DFT results

According to SevenNet-l3i5 (machine-learned potential), rhombohedral SrCa₄S₅(11-20) (space group No. 166) (4.0 Å slab) has a surface energy of 0.72 J/m².

At the DFT (PBE) level, trigonal In₂CS(11-20) (space group No. 156) (7.6 Å slab) (remark: doubtful: it includes the strain energy of another functional's geometry) shows a surface energy of 0.71 J/m².

According to GW (G₀W₀@PBEsol), trigonal ScInN₂ (space group No. 156) has a calculated band gap of 2.00 eV.

According to PBE+D3, Sn incorporated on the In sublattice in β-indium monoselenide (1/16 substitution) (remark: doubtful: it includes the strain energy of another functional's geometry) has a substitution energy of 1.08 eV.

At the GFN1-xTB (tight binding) level, Cl incorporated on the Se sublattice in trigonal NbSSe (space group No. 164) (1/8 substitution) shows a density of states within about 0.4 eV of the Fermi level of 0.896 states/eV per atom.

According to PBE+D4, monoclinic CdHg₂ZnS₄(010) (space group No. 8) (8.2 Å slab) has an ionization potential of 5.87 eV.

At the BLYP level, HfGeZrTiO8 (space group I-4) shows an energy of formation of -3.10 eV per atom.

According to r2SCAN meta-GGA, Hf incorporated on the Zr sublattice in C15 ZrMo₂ (dopant: Hf, 25%) has a density of states within about 0.4 eV of the Fermi level of 0.560 states/eV per atom.

According to DFT (PBE), a sheet of WSSe (space group Cm) (1 layer) has a calculated band gap of 1.84 eV. In experiments on WSSe (P3m1), the optical gap is 1.89 eV (film, 1 layer, 4 K, reflectance contrast and photoluminescence).

According to DFT (PBE), orthorhombic Au₃Bi(100) (space group No. 59) (6.8 Å slab) has a work function of 4.45 eV.

At the r2SCAN meta-GGA level, InAlNSb (space group R3m) shows a density of states within about 0.4 eV of the Fermi level of 0.202 states/eV per atom.

At the PBE+D3(BJ) level, hexagonal Au₂AgSn(11-20) (space group No. 187) (4.2 Å slab) shows a density of states within about 0.2 eV of the Fermi level of 0.446 states/eV per atom.